When Rb₃LiBr₄ (Pmmn, #59) is calculated with hybrid DFT (HSE06), the calculated band-gap energy is 5.13 eV.
We ran DFT (r2SCAN) on Zr₄Nb₄C₃N₅ (P4mm, #99) and found that its calculated band-gap energy is 0.00 eV.
We ran G0W0 with spin-orbit coupling on GePO3N (P1) and found that its calculated band-gap energy is 6.97 eV.
We ran hybrid DFT (HSE06) on Cs₄TlPb₂BiO₆ (P2₁, #4) and found that its calculated band-gap energy is 2.12 eV.
We ran rev-vdW-DF2 on HfTiS₆ (P1̄, #2) and found that its calculated band-gap energy is 0.58 eV.
When Y₃O₂Cl (P6₃/mmc, #194) is calculated with DFT (r2SCAN), the calculated band-gap energy is 0.00 eV.
When Ba₃Be₄Si₄B₄O₂₁ (Pmn2₁, #31) is calculated with G0W0 with spin-orbit coupling, the calculated band-gap energy is 9.04 eV.
When Al2SiO5 (Imm2) is calculated with DD-r2SCANH, the calculated band-gap energy is 9.35 eV. In the lab, Al2SiO5 (Pnma) shows a band gap of 9.1 eV (single crystal, XPS valence edge plus core-level electron energy loss onset).
We ran hybrid DFT (HSE06) on W₂SiS₆ (P3̄m1, #164) and found that its calculated band-gap energy is 1.00 eV.
We ran r2SCAN+rVV10 on AgCd₂InS₄ (Cm, #8) and found that its calculated band-gap energy is 0.57 eV.
When MgZnO₂ (P4̄m2, #115) is calculated with hybrid DFT (HSE06), the calculated band-gap energy is 3.67 eV. In the lab, Mg0.5Zn0.5O (alloy) shows a band gap of 4.5 eV (film, metastable solid solution).
When carborundum (Cmc2₁, #36) is calculated with GW (G₀W₀@r2SCAN), the calculated band-gap energy is 3.47 eV. When SiC (4H, P63mc) is measured, the band gap is 3.2 eV (scanning tunnelling spectroscopy).